DFT results

Calculations on the tin silicide Sn₅Si₇ (space group P3m1, No. 156) (+1.6% (101̄0) biaxial strain) with GFN1-xTB (tight binding) yield a volume of 26.5 Å3/atom.
With optB88-vdW, we obtain for W₂S₃Se (space group P3m1, No. 156) a volume of 19.2 Å3/atom.
With PET-OMat-S (machine-learned potential), we obtain for intermetallic Ta₃Nb₄Ru₇ (space group P4mm, No. 99) (+1.5% (001) biaxial strain) a volume of 16.4 Å3/atom.
With r2SCAN+D4, we obtain for paraguanajuatite (Bi₂Se₃) a volume of 29.2 Å3/atom. Experimentally, it has a volume of 28.38 Å³/atom (diffraction).
With PET-OMat-S (machine-learned potential), we obtain for the magnesium cadmium selenide MgCdSe₂ (space group P3m1, No. 156) (ordered P3m1 structure with 12% unlike-atom pairs) a volume of 28.4 Å3/atom.
Calculations on the tin oxide SnO₂ (space group P4₂/nmc, No. 137) with r2SCAN meta-GGA (remark: doubtful) yield a volume of 11.4 Å3/atom. Experiment gives SnO2 (P42/mnm) a volume of 11.92 Å³/atom (diffraction).
With GFN1-xTB (tight binding), we obtain for Sn4Ge3Si5 (space group Cm) (+3% biaxial strain in the (100) plane) a volume of 27.3 Å3/atom.
Calculations on the lithium niobium oxide LiNbO₃ (space group R3̄c, No. 167) (16 GPa) with DFT (PBE) yield a volume of 10.0 Å3/atom. As measured, LiNbO3 (R-3c) at ambient pressure has a volume of 10.29 Å³/atom (diffraction).
With DFT (PBE), we obtain for Cd₅ZnS₅Se (space group P3m1, No. 156) (1 GPa) a volume of 25.2 Å3/atom.
With MACE-MPA-0 (machine-learned potential), we obtain for the palladium germanide Pd₃Ge (space group Fm3̄m, No. 225) (15 GPa) a volume of 14.2 Å3/atom.
Calculations on the platinum tin phosphide PtSn₃P₂ (space group P1, No. 1) (-2.4% (001) biaxial strain) with DFT (PBEsol) yield a volume of 22.0 Å3/atom.
With DFT (PBE), we obtain for Li4Mg2PbSn (space group R-3m) (-1.5% uniaxial strain along [0001]) a volume of 18.9 Å3/atom.